Calculated properties

Calculations on pyrochlore KOs2O6 with LAK (remark: in its own antiferromagnetic order) yield a net magnetization of 0.0 μB per atom. In the lab, InBr3 (C2/m) shows a = 6.646, b = 11.641, c = 6.633 Å (diffraction, on the paper's own axes). Calculations on monoclinic indium(III) bromide (InBr3) (C2/m, #12) with DFT-LDA yield a cell length a of 6.632 Å, a lattice parameter b of 11.474 Å, a c-axis length of 6.493 Å and a β of 109.26 °. Calculations on vacancy-ordered double perovskite Cs2SnBr6 (Fm-3m) with r2SCAN+D4 yield a cell volume per atom of 36 Å³ per atom. In experiments on KEuPSe4 (P21/m), the optical gap is 1.88 eV (at an unstated temperature). With r2SCAN+D3, we obtain for KEuPSe4 (P21/m) a calculated smallest direct gap of 0.18 eV. Experimentally, CuInTe2 (I-42d) has a Young's modulus of 64 GPa (chalcopyrite, ultrasound) and a Poisson's ratio of 0.313. Calculations on chalcopyrite copper indium telluride with B3LYP yield a rigidity modulus μ of the isotropic aggregate of 20.9 GPa, an orientation-averaged Young's modulus of 53.1 GPa, an isotropic Poisson ratio ν of 0.273, an elastic tensor component C11 of 56.5 GPa, an elastic tensor component C12 of 30.1 GPa and an elastic tensor component C13 of 30.2 GPa. With G0W0 from PBE, we obtain for NbBr5 (P-1) (on the r2SCAN+rVV10 structure) a calculated smallest direct gap of 3.06 eV. Calculations on triclinic strontium lithium nitridoaluminate (LiSrAl3N4) (P-1, #2) with r2SCAN+D4 yield a cell volume per atom of 11 Å³ per atom. Calculations on tetragonal La5Si3 (I4/mcm, #140) with r2SCAN meta-GGA yield a m_spin(La) of 0.36 Bohr magnetons. With HSE06 hybrid DFT, we obtain for tetragonal pentamolybdenum trisilicide a net magnetization of 0.0 μB per atom. Calculations on C15 NbCo2 (Fd-3m, #227) with vdW-DF2 yield a m_spin(Nb) of 0.02 Bohr magnetons and a m_spin(Co) of 0.20 Bohr magnetons. With PBE0, we obtain for PtSe2 (P-3m1) (remark: it relaxed far from the starting structure) a calculated smallest direct gap of 2.43 eV. When RbF (Fm-3m) is measured, a = 5.64 Å (cF8). Calculations on rock salt rubidium fluoride (Fm-3m, #225) with RPBE yield a cell length a of 5.923 Å. With revPBE, we obtain for tetragonal V5Ge3 (I4/mcm, #140) a net magnetization of 0.0 μB per atom. Calculations on rock salt iron(II) oxide with PBE+U (remark: in its own antiferromagnetic order) yield a net magnetization of 0.0 μB per atom. Experiment gives MoPt (Pmma) a = 4.475, b = 2.729, c = 4.914 Å (on the paper's own axes). With vdW-DF3-opt2, we obtain for AuCd-type MoPt a cell length a of 4.480 Å, a lattice parameter b of 2.736 Å and a c-axis length of 4.941 Å. As measured, NaF (Fm-3m) has a C44 of 28 GPa (300 K). Calculations on rock salt sodium fluoride with r2SCAN+rVV10 yield an elastic tensor component C33 of 127 GPa, an elastic tensor component C44 of 28.8 GPa and an elastic tensor component C66 of 28.8 GPa. Experiment gives ZrN (Fm-3m) a bulk modulus of 248 GPa. Calculations on rock-salt ZrN (Fm-3m) with optB86b-vdW yield a bulk modulus of 261 GPa. In the lab, CoAl (Pm-3m) shows a formation enthalpy of -110 kJ/mol (thermochemical measurement). With DFT (PBEsol), we obtain for B2 cobalt aluminide an enthalpy of formation of -0.6 eV per atom. Calculations on K2CrO4 (Pnma) with revPBE+D3 yield a highest Γ phonon frequency (with NAC) of 955 cm-1. Calculations on titanium tin carbide MAX phase with BEEF-vdW yield an elastic tensor component C33 of 257 GPa, an elastic tensor component C44 of 95.5 GPa and an elastic tensor component C66 of 88.9 GPa. With r2SCAN meta-GGA, we obtain for orthorhombic Y-124 (Ba2YCu4O8) (Cmmm, #65) an enthalpy of formation of -1.9 eV per atom. Calculations on B6P (R-3m) with BEEF-vdW yield a cell volume per atom of 9 Å³ per atom. With HSE06+D3, we obtain for nickel orthoborate kotoite (remark: D3 may have made this false) an optical dielectric constant of 3.62. Experimentally, V4O7 (P-1) has a volume of 9.82 Å³/atom (diffraction). Calculations on Magnéli phase tetravanadium heptoxide with revPBE+D3 yield a cell volume per atom of 10 Å³ per atom.